Simulation summary

(110) tetragonal Al4ScY3 surface [P4/mmm, no. 123], 12.4 Å thick | AM05 (remark: doubtful: it includes the strain energy of another functional's geometry) | surface energy: 1.3 J/m²
orthorhombic ordered Ta2NbMo0.5W0.5Co2 [Amm2, no. 38] | r²SCAN | density of states within about 0.4 eV of the Fermi level: 0.869 states/eV per atom | energy of mixing from Ta2NbMoCo2 and Ta2NbWCo2 in the Fmm2 structure: -0.300 meV/atom
hexagonal Rh6SrSiAs3 [P-6m2, no. 187], Rh(i)⁰, 33-atom supercell | HISS | density of states within about 0.4 eV of the Fermi level: 0.272 states/eV per atom
(110) orthorhombic NiCo2Rb2S4 surface [Fmmm, no. 69], 9.8 Å thick | r2SCAN+rVV10 | net moment: 0.3 μB per atom
InAl3PAs3 [Pmm2] | HISS | calculated widest gap near the Fermi level: 2.143 eV | calculated gap between filled and empty levels: 2.143 eV
Ca3Ag2Zn [C2/m], Cd substituting for Ag, 1 in 8 | HSE06 | substitution energy: -0.1 eV
TaPd2, (001) film, about 12 Å thick, with Pt for the outermost Pd | HSE06 | density of states within about 0.2 eV of the Fermi level: 0.526 states/eV per atom
gamma-GaSe [R3m], Si substituting for Se (site 2 of 2), 1 in 14 | r2SCAN+D3(BJ) | lattice constant a: 3.787 Å | lattice constant c: 23.54 Å | mean distance from the doped site to its 3 nearest neighbours: 2.346 Å | change in volume per atom: -0.635 %
Fe2Pd3Ni [C2/m], (100) surface, 11.8 Å film | PBEsol | net moment: 1.3 μB per atom
(10-10) rhombohedral Eu2PBr surface [R-3m, no. 166], 6.1 Å thick | r²SCAN | calculated band gap: 0.0 eV
(010) monoclinic CdMg2Se3 surface [Cc, no. 9], 6.3 Å thick | N12-SX | calculated band gap: 3.2 eV
monoclinic Sn3HfS7Se [Cm, no. 8], Sb(S) (site 5 of 7), 1 in every 14 substituted | r²SCAN (remark: doubtful: it includes the strain energy of another functional's geometry) | substitution energy: 2.3 eV
MgCu3Zn9 [P-1], neutral Mg-on-Cu antisite (next to 2 Cu and 8 Zn), 26-atom cell, from the pure elements | HSE06 (remark: doubtful: it includes the strain energy of another functional's geometry) | defect formation energy: 1.1 eV
Ta3W2Ru [P4/mmm], (110) surface, 4.5 Å film | PET-OMAD-S (machine-learned potential) | surface energy: 2.9 J/m²
alpha-PbO2-type GeO2 [Pbcn, no. 60], Au(Ge), 1 in every 16 substituted | r2SCAN+rVV10 | substitution energy: 7.1 eV
hexagonal AgScGe [P-6m2, no. 187], Ga(Ge), 1 in every 12 substituted | HSE06 | substitution energy: 0.0 eV
Sn2La2O7 pyrochlore, Cr(Sn), 1 in every 8 substituted | r²SCAN | net spin moment of the cell: 2 μB | largest spin moment on one atom: 1.846 μB
UNi2Sn [Fm-3m] | r²SCAN | calculated band gap: 0.0 eV
tetragonal Cr2VTa5 [I4/mmm, no. 139] | HSE06 | calculated band gap: 0.0 eV
orthorhombic PtZrGe [Pnma, no. 62] | PET-OMAD-S (machine-learned potential) | volume: 17 Å³ per atom [experiment: volume = 16.91 Å³/atom (295 K, diffraction)]
tetragonal RuMoNb2 [P4/mmm, no. 123], Ru(Mo)⁰, 32 atoms per supercell, pure elements as reference | r²SCAN | defect formation energy: -0.1 eV
triclinic Ag7Pd3 [P-1, no. 2] | r²SCAN | density of states within about 0.4 eV of the Fermi level: 0.274 states/eV per atom
tetragonal AgAuSc [P4/nmm, no. 129] | r²SCAN | volume: 18 Å³ per atom
CrIr3 [Pm-3m], Ge substituting for Cr, 1 in 8 | r2SCAN+rVV10 (remark: doubtful: it includes the strain energy of another functional's geometry) | substitution energy: 1.1 eV
stannite-type InMn2CuSe4 [I-42m, no. 121], Ag(Mn), 1 in every 8 substituted | PBEsol | net spin moment of the cell: 4 μB | largest spin moment on one atom: 4.027 μB
(110) monoclinic Ga2Ni4Y2Sr surface [C2/m, no. 12], 7.6 Å thick | vdW-DF2 | work function: 3.7 eV
antiperovskite InSc3N [Pm-3m, no. 221], Sn(In), 1 in every 7 substituted | MS0 | density of states within about 0.4 eV of the Fermi level: 0.481 states/eV per atom
tetragonal Ti3O4 [I4/mmm, no. 139], N(O) (4-fold site), 1 in every 20 substituted | r2SCAN+D3(BJ)-ATM | density of states within about 0.4 eV of the Fermi level: 0.326 states/eV per atom
(101) tetragonal Al4RhY2Ge2 surface [I4/mmm, no. 139], 8.1 Å thick | r²SCAN | density of states within about 0.2 eV of the Fermi level: 0.568 states/eV per atom
triclinic AuRbS2O8 [P-1, no. 2] | LDA (remark: doubtful) | calculated widest gap near the Fermi level: 2.596 eV
orthorhombic BiSnAuAg4Sb [I212121, no. 24] | r²SCAN | energy of formation: 0.1 eV per atom
orthorhombic PdTi5 [Cmmm, no. 65] | r²SCAN | density of states within about 0.2 eV of the Fermi level: 1.237 states/eV per atom